formula	symmetry	theory	result	observed
W3Ir	Pm-3n	r2SCAN	mass density 19.88 g/cm3; energy above the convex hull of competing phases 139 meV per atom; cohesion energy 7.77 eV per atom; Fermi-level density of states 0.84 per eV per atom	-
FeGe2	I4/mcm	PBEsol+DMFT at 600 K with a fixed double counting, paramagnetic	DMFT bandgap Eg in the PM phase 0.0 eV; correlation-induced mass enhancement calculated with DMFT 2.6; electronic specific heat coefficient γ per formula unit from dynamical mean-field theory 33.1 mJ/(mol K²); DMFT instantaneous local magnetic moment 1.90 μ_B; long-time local moment from DMFT 0.9 μ_B	band gap = 0 eV (metallic, no gap)
hexagonal AlCO2Ti4	No. 194	PBEsol+DMFT at 600 K with a fixed double counting	magnetic-ion contribution to the states at the poorer edge of the DMFT gap (0 if there is no gap or a wide band sets it) 0.0 %	-
tetragonal lithium copper sulfide (LiCuS)	No. 111	r2SCAN	computed minimum direct band gap 1.13 eV	-
rhombohedral ClKO3Si	No. 160	r²SCAN+rVV10	magnetic moment 0.00 μB/atom	-
tetragonal yttrium orthoniobate	No. 141	a learned potential, quasi-harmonic to first order, on a structure that the potential relaxed and DFT didn't	thermal expansion coefficient along the c axis at 300 K from a machine-learned potential 11.1 ppm/K	-
MgCr2VS6	R-3	r²SCAN+rVV10	ΔEf -1.12 eV per atom	-
skutterudite CoAs3	Im-3	r2SCAN	volume 17.2 Å3/atom	volume = 17.20 Å³/atom (diffraction)